Calculated properties

compound, symmetry, case, method, result, expt.
CuGaS2, P3m1, -1.5% biaxial strain in the (0001) plane, LDA, D(E) averaged from about 0.2 eV below to about 0.2 eV above E_F 0.138 states/eV per atom, -
AgCu5I6, Pm, -0.75% uniaxial strain along [010], HSE06+D3(BJ), theoretical electronic band gap 2.50 eV, -
HfWO5, Pm, (100)-plane biaxial strain: +0.75%, PBE, average volume per atom 14.2 Å³/atom, -
In4SbP3, P-43m, "+2.4% (001) biaxial strain, out-of-plane dimension fixed", PET-OMat-S (machine-learned potential), minimum optical phonon frequency ω_min at the Γ point (imaginary modes negative) 56.84 cm-1, -
CaCdSbI, Pmm2, at 1 GPa, PBE, minimum optical phonon frequency ω_min at the Γ point (imaginary modes negative) 24.11 cm-1, -
LaOI, P4/nmm, -, PBE+D3(BJ), formation energy from the elements -3.02 eV/atom, -
TmYAg2, Fm-3m, (111)-plane biaxial strain: +0.75%, MACE-MPA-0 (machine-learned potential), average volume per atom 24.0 Å³/atom, -
KScO2, R-3m, -1.5% [1-100] uniaxial strain, PBEsol, lattice parameter c 18.25 Å; calculated density 3.600 g/cc; mean NN distance 2.264 Å; shortest bond length from O to its first coordination sphere 2.126 Å; longest O–X distance (X = first-shell neighbor) 2.146 Å; average transverse strain 0.319 %, "unstrained KScO2 (R-3m): c = 18.3 Å (powder, X-ray diffraction); unstrained KScO2 (α-NaFeO2 type, R-3m): density 3.46 g/cm³ (powder)"
Ag5CuSn2, Pm, +0.5% uniaxial strain along [001], PBEsol, lattice parameter along the a axis 5.036 Å; length of lattice vector b 4.697 Å; lattice parameter c 5.919 Å; calculated density 9.964 g/cc; mean NN distance 2.849 Å; shortest bond length from Ag to its first coordination sphere 2.811 Å, -
Nb2C, P-3m1, (0001)-plane biaxial strain: +0.8%, PBEsol, D(E) averaged from about 0.2 eV below to about 0.2 eV above E_F 0.493 states/eV per atom; strain-induced change in total energy 2.625 meV per atom; half-trace of the in-plane stress tensor (compression negative) 3.792 GPa, -
BaSrF4, P4/mmm, (100)-plane biaxial strain: -1%, PBE, theoretical electronic band gap 6.49 eV, -
SrLa2Hf3O9, P-3m1, on the lattice of SrLa2Ti3O9, PBEsol, theoretical electronic band gap 0.00 eV, -